DFT results

Within r2SCANh, PbY2Te4 [P2/m, #10] is found to have a volume of 36.0 Å³/atom.
Within r2SCAN+U+rVV10, PdV2O6 [P4_2/mnm, #136] is found to have a volume of 10.0 Å³/atom.
Within r2SCAN+rVV10, beta-Mg3As2 [P-3m1] (no spin) is found to have a volume of 21.0 Å³/atom. Experimentally, Mg3As2 (Pn-3m) has a volume of 22.70 Å³/atom (diffraction).
Rb(O2)3 [C2/c, #15] was studied in r²SCAN, where its volume equals 15.5 Å³/atom.
Within r²SCAN, CaZrGe2O7 [C2] is found to have a volume of 13.4 Å³/atom.
Within r²SCAN, antiperovskite Cr3GaN [Pm-3m] (no spin) is found to have a volume of 10.9 Å³/atom.
Ba2CuO2Br2 [I4/mmm, #139] was studied in r2SCAN+rVV10, where its volume equals 21.4 Å³/atom.
Within r2SCAN+rVV10, La3RhSn2 [Pnma, #62] is found to have a volume of 29.4 Å³/atom.
Within r2SCAN+U, CaVO2 [R-3m] is found to have a volume of 11.6 Å³/atom.
ErAl2Ge2 [P-3m1, #164] was studied in r²SCAN, where its volume equals 20.3 Å³/atom.
Ba8Zn7SnAs8F8 [I-4m2, #119] was studied in r2SCANh, where its volume equals 22.0 Å³/atom.
Sr3Ga2O6 [I4/mmm, #139] was studied in HSE06, where its volume equals 13.6 Å³/atom.
D024 ZrPd3 [P63/mmc] (no spin) was studied in r²SCAN, where its volume equals 16.0 Å³/atom. As measured, ZrPd3 (P63/mmc) has a volume of 15.74 Å³/atom (diffraction).
alpha-LiGaO2 [R-3m] was studied in HSE06, where its volume equals 8.8 Å³/atom. When LiGaO2 (Pna21) is measured, the volume is 10.75 Å³/atom (diffraction).
Within r²SCAN, DyTiSi [P4/nmm, #129] (non-spin-polarized) is found to have a volume of 20.4 Å³/atom.
Fe3Ir2 [C2/m] was studied in r²SCAN, where its volume equals 13.0 Å³/atom.